compound; symmetry; system; theory; remark; result; lab value
MoSe₂; -; 2D sheet; PBEsol; -; "length of lattice vector a 3.267 Å; ⟨dNN⟩ 2.515 Å; z_max − z_min of the atomic positions 3.329 Å; shortest Mo–X distance (X in the first shell) 2.515 Å; longest center-to-vertex distance in the Mo coordination polyhedron 2.515 Å"; -
Sc3SbSe3Te3; Cm; -; PBEsol; -; "density ρ 5.402 g cm⁻³; ⟨dNN⟩ 2.727 Å; length of lattice vector a 19.84 Å; unit cell dimension b 3.960 Å; length of lattice vector c 6.915 Å; angle β between the conventional lattice vectors a and c 97.44 degrees"; -
GaAl₂PAs₂; Cm; -; PBE+D3; -; V/N 22.3 A^3/atom; -
La₂FeP₂Se; P6̄m2; -; MACE-MPA-0 (machine-learned potential); -; formation enthalpy -0.74 eV/atom; -
Ge₃Si₅; Amm2; under biaxial strain of +1% in the (100) plane; PBE; -; V/N 22.0 A^3/atom; -
zabuyelite (Li2CO3); C2/c; -2.25% biaxial strain in the (100) plane, other dimensions held; PBEsol; -; electron effective mass 1.78 m0; -
AuCuSn₂; Imm2; -1.5% axial strain along [010] at fixed cross-section; PBEsol; -; "⟨dNN⟩ 2.615 Å; shortest Cu–X distance (X in the first shell) 2.431 Å; longest center-to-vertex distance in the Cu coordination polyhedron 2.823 Å"; -
Li2Ga2Se3Te; R3m; -; PBE+D3(BJ); -; DOS near EF (about ±0.2 eV) 0.512 states/eV per atom; -
4H-Cu; -; -; vdW-DF2; -; lowest zone-center optical phonon frequency (negative if imaginary) 56.72 cm⁻¹; -
SnSe; -; sheet, +1% biaxial strain in its plane; PBEsol; doubtful; longest center-to-vertex distance in the Sn coordination polyhedron 3.095 Å; -
Sr2TiSnO6; P4/mmm; +1% uniaxial strain along [100], other dimensions held; PBEsol; -; "⟨dNN⟩ 2.135 Å; shortest Sr–X distance (X in the first shell) 2.811 Å; longest center-to-vertex distance in the Sr coordination polyhedron 2.839 Å"; -
zinc blende MoN; -; -; PET-OMAD-S (machine-learned potential); doubtful: it includes the strain energy of another functional's geometry; E − E(P63mc) 411.8 meV atom⁻¹; -
hexagonal GaN; -; under biaxial strain of -1.5% in the (0001) plane; Stillinger-Weber (force field); -; V/N 11.3 A^3/atom; unstrained GaN (P63mc): volume = 11.52 Å³/atom (diffraction)
BaAl2TiO6; P4/mmm; -; PBEsol; -; V/N 10.2 A^3/atom; -
CO2; P6422; -; GW (G0W0 from PBE); -; calculated Eg 9.47 eV; -
ScAlN2; R-3m; -; AM05; -; calculated Eg (direct) 2.470 eV; -
MgCdAlGa₃O₈; R3m; -; PBEsol; doubtful; directionally averaged hole effective mass (harmonic mean) 1.117 m0; -
CdI2; R-3m; -; PET-OMat-S+D3(BJ) (machine-learned potential); -; V/N 35.7 A^3/atom; CdI2 (P3m1): volume = 35.47 Å³/atom (diffraction)
4H-SiC; P63mc; started as P63mc; WC; doubtful: it includes the strain energy of another functional's geometry; formation enthalpy -0.28 eV/atom; formation enthalpy = -66.6 kJ/mol (4H)
LaPd₃B; Pm3̄m; P = 16 GPa; r2SCAN; -; "length of lattice vector a 4.256 Å; density ρ 10.10 g cm⁻³; ⟨dNN⟩ 2.305 Å; shortest Pd–X distance (X in the first shell) 2.128 Å; longest center-to-vertex distance in the Pd coordination polyhedron 2.128 Å; change in cell volume -8.986 %"; LaPd3B (Pm-3m) at ambient pressure: a = 4.229 Å (diffraction)
SiGe₇; Amm2; -; GFN1-xTB (tight binding); -; V/N 24.0 A^3/atom; -
WMoS₃Se; P3m1; +6.75% [11̄00]/[112̄0] shear strain; r2SCAN; -; calculated Eg 0.85 eV; -
Zn₄S₂SeTe; P3m1; P3m1 ordering, 40% unlike pairs; Stillinger-Weber (force field); -; configurational energy relative to the ordered P3m1 structure containing 20% unlike pairs 3.451 meV atom⁻¹; -
K3ScF2Cl4; I4/mmm; -; PBE0; -; calculated Eg (direct) 6.313 eV; -